With PBE, we obtain for paraelectric hexagonal MnYO₃ [P6₃/mmc] (remark: doubtful: it includes the strain energy of another functional's geometry) a formation energy from the elements of -2.71 eV atom⁻¹.
With PBE+D3, we obtain for Zn₃Cd₂Mg₃O₈ [P3m1] (remark: doubtful: it includes the strain energy of another functional's geometry) a formation energy from the elements of -1.80 eV atom⁻¹.
With PBEsol, we obtain for MoWV₂Si₈ [Cmm2] a formation energy from the elements of -0.53 eV atom⁻¹.
With PET-OMat-S (machine-learned potential), we obtain for CoFe₁₅ [Pm3̄m] a formation energy from the elements of -0.01 eV atom⁻¹.
Calculations on BiSe₃ [P4/mmm] with PET-OMAD-S (machine-learned potential) yield a formation energy from the elements of 0.15 eV atom⁻¹.
Calculations on VHfO₄ [Cmmm] with BLYP (remark: doubtful: it includes the strain energy of another functional's geometry) yield a formation energy from the elements of -3.13 eV atom⁻¹.
Calculations on AlZrCSi [R3m] with PBEsol (remark: doubtful: it includes the strain energy of another functional's geometry) yield a formation energy from the elements of -0.29 eV atom⁻¹.
With PET-OMat-S (machine-learned potential), we obtain for Co2Ni3Al5 [Cmmm] a formation energy from the elements of -0.63 eV atom⁻¹.
Calculations on SrCs₂SiO₄ [P3̄m1] with MACE-MPA-0 (machine-learned potential) yield a formation energy from the elements of -1.44 eV atom⁻¹.
With PBEsol, we obtain for Al₂In₄As₃Sb₃ [P3m1] a formation energy from the elements of -0.14 eV atom⁻¹.
With PBE, we obtain for cubic TiBaO₃ a formation energy from the elements of -3.08 eV atom⁻¹. In the lab, TiBaO3 (P4mm) shows a formation enthalpy of -1660 kJ/mol (298 K, Barin's thermochemical tables).
With PBE, we obtain for Bi₂MnTi₅ [I4/mcm] a formation energy from the elements of -0.18 eV atom⁻¹.